DFT results

| formula | symmetry | case | measured | theory | remark | result |
|---|---|---|---|---|---|---|
| B4AlPSb4 | R3m | - | - | PET-MAD-S 1.6 (machine-learned potential) | - | E_f 0.28 eV per atom |
| ordered Mg2Sn0.75Ge0.25 | Pm-3m | - | - | PET-OMAD-S (machine-learned potential) | - | cell volume per atom 24.5 Å³ per atom |
| Sr3Ga2As4 | C2/c | - | - | r²SCAN+D3(BJ) | - | E_f -1.07 eV per atom |
| La6Sb3Se2S | C2/m | +1.5% strain applied along the [010] axis | - | r²SCAN | - | min. optical phonon freq. at Γ (imag. as negative) 59.12 cm^-1 |
| CdSn3 | I4/mmm | on the lattice of InSn3 | - | rev-vdW-DF2 | doubtful | D(E) averaged from about 0.2 eV below to about 0.2 eV above E_F 0.553 states/eV per atom; average Fermi velocity 9.434 10⁵ m/s |
| Hf2GaO | R3m | same cell size and shape as Ti2GaO | - | GGA-PBEsol | - | D(E) averaged from about 0.2 eV below to about 0.2 eV above E_F 0.813 states/eV per atom; average Fermi velocity 2.384 10⁵ m/s |
| wurtzite-stannite MgCu2SiS4 | - | - | band gap 3.2 eV (powder, UV/Vis/NIR diffuse reflectance) | WC | - | theoretical bandgap 1.69 eV |
| PbCO2Cl | C2/m | biaxially strained by +1% in the (010) plane | - | r²SCAN | without LO-TO splitting | highest phonon wavenumber at q = 0 (without LO–TO splitting) 1651 cm^-1 |